Q: What does r2SCAN+D3(BJ) give for BiSF in No. 186?
A: The calculated band gap is 2.0 eV.

Q: What does PET-MAD-S 1.6 (machine-learned potential) give for Ge13Si3 in No. 160?
A: The volume is 22 Å³ per atom.

Task: estimate the PBEsol result for 51R-SiC in No. 160 (+1.2% uniaxial strain along [0001]).
Answer: volume 10 Å³ per atom
Experiment gives unstrained SiC (51-layer polytype, R3m) a volume of 10.34 Å³/atom (diffraction).

Task: estimate the HSE06 result for In7AlSb8 in No. 38 (-3% uniaxial strain along [010]).
Answer: volume 34 Å³ per atom

Q: What does SCAN give for BaSr2ZnSb2O in No. 107 (remark: doubtful: it includes the strain energy of another functional's geometry)?
A: The energy of formation is -1.2 eV per atom.

Task: estimate the GFN1-xTB (tight binding) result for GaAl2P3 in No. 156 (+1.6% uniaxial strain along [0001]).
Answer: volume 22 Å³ per atom

Q: What does r2SCANh give for wurtzite ZnO (+2.4% biaxial strain in the (10-10) plane, other dimensions held)?
A: The calculated smallest direct gap is 1.966 eV.
Measurements on unstrained ZnO (wurtzite, P63mc) find a band gap of 3.4 eV (300 K).

Task: estimate the HSE06 result for Na2GaI3 in C2/c.
Answer: density 3.907 g/cm³, mean distance to the nearest neighbour 3.243 Å, lattice constant a 8.035 Å, lattice constant b 13.90 Å, lattice constant c 8.016 Å and β of the conventional cell 109.5 °